DFT results

Compound & Symmetry & Case & Theory & Remark & Result & measured \\
\hline
melilite-type Sr2ZnGe2OS6 & - & Bi substitutional on S (Bi_S) (next to 1 Ge), 1 in every 12 substituted & HSE06 & doubtful: a hybrid seldom loses a moment, so this one has probably kept a false state from its start & calculated largest Eg near the Fermi energy 0.971 eV; calculated E_gap (HOMO-LUMO) 0.000 eV; total spin magnetic moment of the cell 0.000 μ_B; maximum spin magnetic moment on a single atom 0.000 μ_B & undoped Sr2ZnGe2OS6 (tetragonal, P-421m): band gap 3.3 eV \\
Ag1 Cl3 K1 & C2/c & neutral Ag self-interstitial (Ag_i), 30-atom supercell & PBE0-1/3 & doubtful: a hybrid seldom loses a moment, so this one has probably kept a false state from its start & calculated largest Eg near the Fermi energy 3.076 eV; calculated E_gap (HOMO-LUMO) 0.000 eV; total spin magnetic moment of the cell 0.000 μ_B; maximum spin magnetic moment on a single atom 0.342 μ_B & - \\
phenacite-type Ge3N4 & - & Mn substitutional on Ge (Mn_Ge), 1 in every 18 substituted & r2SCAN+rVV10 & doubtful & calculated largest Eg near the Fermi energy 0.517 eV & - \\
Pb7S2Se5 & C2/m & I substituting for S, 1 in 6 & HSE06 & - & calculated largest Eg near the Fermi energy 0.799 eV; calculated E_gap (HOMO-LUMO) 0.000 eV & - \\
In1 N7 Sc4 Y2 & Imm2 & - & optB86b-vdW & - & calculated largest Eg near the Fermi energy 0.413 eV; calculated E_gap (HOMO-LUMO) 0.413 eV & - \\
rock-salt YN & - & - & HSE06 & - & calculated largest Eg near the Fermi energy 1.080 eV; calculated E_gap (HOMO-LUMO) 1.080 eV & band gap 1.5 eV \\
Ba2 La1 O6 Ru1 & P-1 & Ir substitutional on Ru (Ir_Ru), 1 in every 4 substituted & r²SCAN & not the ground state & calculated largest Eg near the Fermi energy 0.217 eV; calculated E_gap (HOMO-LUMO) 0.092 eV & - \\
Ga1 P1 & R-3m & neutral H interstitial (H_i), 28-atom supercell & r²SCAN & - & calculated largest Eg near the Fermi energy 0.913 eV; calculated E_gap (HOMO-LUMO) 0.000 eV & undoped Ga1 P1 (phase not stated): band gap 2.2 eV (probably indirect, optical absorption) \\
LiNbO2 & P63/mmc & - & HSE06 & - & calculated largest Eg near the Fermi energy 2.393 eV; calculated E_gap (HOMO-LUMO) 2.393 eV & - \\
ScAl3N4 & P3m1 & - & GGA-PBEsol & - & calculated largest Eg near the Fermi energy 2.812 eV; calculated E_gap (HOMO-LUMO) 2.812 eV & - \\
Ag1 Hg2 In1 Se4 & I-42m & neutral Se self-interstitial (Se_i), 32-atom supercell & HSE06 & - & calculated largest Eg near the Fermi energy 0.638 eV; calculated E_gap (HOMO-LUMO) 0.638 eV & - \\
Bi2 O10 Se3 & C2/c & Sb substitutional on Se (Sb_Se) (3-fold site), 1 in every 6 substituted & TASK & - & calculated largest Eg near the Fermi energy 2.248 eV; calculated E_gap (HOMO-LUMO) 1.129 eV & - \\
Cu2ZnSnS4 & Pmn21 & In substituting for Zn, 1 in 4 & HSE06 & doubtful & calculated largest Eg near the Fermi energy 0.815 eV & - \\
Mg3GeSi4N8 & C2 & neutral Si vacancy (site 2 of 3), 32-atom cell & HSE06 & - & calculated largest Eg near the Fermi energy 1.490 eV; calculated E_gap (HOMO-LUMO) 1.490 eV & - \\
LiNbO3-type ZnGeO3 & R3c & - & HISS & - & calculated largest Eg near the Fermi energy 4.786 eV; calculated E_gap (HOMO-LUMO) 4.786 eV & - \\
Ba1 Mn2 O14 Si4 Sr2 & C2 & neutral vacant Mn site (Va_Mn) (4-fold site), 46-atom supercell & r²SCAN & - & calculated largest Eg near the Fermi energy 0.776 eV; calculated E_gap (HOMO-LUMO) 0.776 eV & - \\
Zr2TiGeO8 & P1 & neutral Zr vacancy (site 1 of 2), 36-atom cell & HISS & - & calculated largest Eg near the Fermi energy 3.509 eV; calculated E_gap (HOMO-LUMO) 3.509 eV; total spin magnetic moment of the cell 4 μ_B; maximum spin magnetic moment on a single atom 1.200 μ_B & - \\
Bi1 Na1 O6 Ti2 & P4mm & neutral vacant Na site (Va_Na), 40-atom supercell & HSE06 & - & calculated largest Eg near the Fermi energy 3.838 eV; calculated E_gap (HOMO-LUMO) 0.000 eV & undoped Bi0.5Na0.5TiO3 (rhombohedral perovskite, R3c): band gap 3.3 eV \\
MgZn2SeTe2 & P3m1 & neutral Zn interstitial, 24-atom cell & HSE06 & - & calculated largest Eg near the Fermi energy 0.621 eV; calculated E_gap (HOMO-LUMO) 0.621 eV & - \\
monoclinic InVO4 & C2/m & Ti substituting for In (site 2 of 2), 1 in 4 & HSE06 & - & calculated largest Eg near the Fermi energy 2.042 eV; calculated E_gap (HOMO-LUMO) 2.042 eV; total spin magnetic moment of the cell 1 μ_B; maximum spin magnetic moment on a single atom 0.741 μ_B & - \\
Al1 Cu2 In1 O4 & Pmma & Ag substitutional on Cu (Ag_Cu) (site 1 of 2), 1 in every 8 substituted & AM05+U & - & calculated largest Eg near the Fermi energy 1.238 eV; calculated E_gap (HOMO-LUMO) 1.238 eV & - \\
Hf2ZrTiO8 & P-42m & Nb substituting for Ti, 1 in 4 & GW (G₀W₀@r2SCAN) & - & calculated largest Eg near the Fermi energy 3.193 eV; calculated E_gap (HOMO-LUMO) 2.165 eV & - \\
Ba2 Bi2 Zn1 & C2/c & - & optB88-vdW & - & calculated largest Eg near the Fermi energy 0.218 eV; calculated E_gap (HOMO-LUMO) 0.218 eV & - \\
wolframite InTaO4 & P2/c & - & r2SCAN+rVV10 & - & calculated largest Eg near the Fermi energy 4.260 eV; calculated E_gap (HOMO-LUMO) 4.260 eV & - \\
SnPtS3Se & C2/m & Al substituting for Pt, 1 in 8 & SCAN+rVV10 & - & calculated largest Eg near the Fermi energy 1.000 eV; calculated E_gap (HOMO-LUMO) 0.000 eV & - \\
Ca1 Mo6 Te6 & P-6 & neutral vacant Te site (Va_Te) (site 2 of 2), 26-atom supercell & HSE12s & - & calculated largest Eg near the Fermi energy 0.280 eV; calculated E_gap (HOMO-LUMO) 0.280 eV & - \\
antifluorite Mg2Ge & - & Te substitutional on Mg (Te_Mg), 1 in every 32 substituted & DD-r2SCANH & - & calculated largest Eg near the Fermi energy 0.689 eV; calculated E_gap (HOMO-LUMO) 0.689 eV & undoped Mg2Ge (Fm-3m): band gap 0.57 eV (optical indirect gap) \\
Al3 As1 P1 Sb1 & P1 & - & DD-PBE0 & - & calculated largest Eg near the Fermi energy 1.170 eV; calculated E_gap (HOMO-LUMO) 1.170 eV & - \\
Ge1 Si5 & Cc & neutral vacant Si site (Va_Si) (site 2 of 5), 72-atom supercell & MS0 & doubtful: the moment doesn't fit the electron count, so bands are partly filled on this k-mesh & calculated largest Eg near the Fermi energy 0.285 eV; calculated E_gap (HOMO-LUMO) 0.000 eV & - \\
Cd4SSe2Te & Amm2 & P substituting for S, 1 in 4 & HSE06 & - & calculated largest Eg near the Fermi energy 1.161 eV; calculated E_gap (HOMO-LUMO) 0.000 eV & - \\
Ge1 H3 K1 & P2_1/m & Sn substitutional on Ge (Sn_Ge), 1 in every 6 substituted & r2SCAN+rVV10 & - & calculated largest Eg near the Fermi energy 2.603 eV; calculated E_gap (HOMO-LUMO) 2.603 eV & - \\
Cd1 O1 & Pm-3n & neutral vacant O site (Va_O), 24-atom supercell & HSE06 & - & calculated largest Eg near the Fermi energy 1.970 eV; calculated E_gap (HOMO-LUMO) 1.970 eV & undoped Cd1 O1 (Fm-3m): band gap 0.8 eV \\